Calculations on L12 titanium trialuminide (space group #221) (-3% [110] uniaxial strain) with DFT (PBEsol) (remark: without LO-TO splitting) yield a highest-frequency Γ mode without LO–TO splitting of 380 cm-1.
Calculations on triclinic ZnHgCd$_{2}$S$_{4}$ (space group #1) with HSE06 hybrid DFT (remark: doubtful: it includes the strain energy of another functional's geometry) yield a configurational energy relative to the ordered Pm structure containing 62% unlike pairs of -1.583 meV atom⁻¹.
With DFT (PBEsol), we obtain for PdPt2Ni4 (space group C2/m) a crystallographic density D$_{x}$ of 13.91 g/cm³, an average nearest-neighbor distance of 2.478 Å, a length of lattice vector a of 8.651 Å, a length of lattice vector b of 2.660 Å, a unit-cell parameter c of 7.600 Å and a conventional unit-cell parameter β of 93.70 deg.
With rVV10, we obtain for monoclinic VZrHfTe$_{6}$ (space group #8) (non-spin-polarized) a cell volume per atom of 29.5 Å3/atom.
With MACE-MPA-0 (machine-learned potential), we obtain for monoclinic Au$_{2}$Ni$_{8}$Fe (space group #12) a bulk modulus B of 179 GPa.
With PET-OMat-S (machine-learned potential), we obtain for orthorhombic SnZnCu$_{2}$SeTe$_{3}$ (space group #40) an E$_{form}$ of -0.26 eV per atom.
Calculations on tetragonal Co$_{5}$V$_{4}$Sb$_{5}$ (space group #82) (under biaxial strain of +1% in the (100) plane) with r2SCAN meta-GGA yield a unit-cell parameter c of 5.805 Å, a crystallographic density D$_{x}$ of 7.759 g/cm³, an average nearest-neighbor distance of 2.405 Å, a minimum first-shell distance around V of 2.347 Å, a maximum first-shell bond length around vanadium of 2.518 Å and an out-of-plane strain ε$_{⊥}$ for the (100) orientation of -0.790 %.
Calculations on FePSe4 (space group C2/m) with rev-vdW-DF2 yield a magnetic moment per atom of 0.15 μB/atom.
Calculations on Ga3Se2S (space group P3m1) (at 4 GPa) with r²SCAN+D3(BJ) yield a theoretical E$_{g}$^dir of 1.531 eV.
Calculations on Hf2Ta2S5Se3 (space group P3m1) (at 3 GPa) with HSE06+D3(BJ) yield a density of electronic states g(E) within roughly 0.4 eV on either side of the Fermi level of 0.259 states/eV per atom.
With DFT (PBEsol), we obtain for PdIn (space group C2/m) an E$_{form}$ of -0.53 eV per atom. Measurements on PdIn (Pm-3m) find a formation enthalpy of -122.8 kJ/mol (powder, 320 K, liquid-tin solution calorimetry).
With revPBE0, we obtain for orthorhombic Hg$_{2}$Zn$_{6}$S$_{6}$TeSe (space group #44) (under biaxial strain of +1.6% in the (001) plane) a theoretical bandgap of 2.42 eV.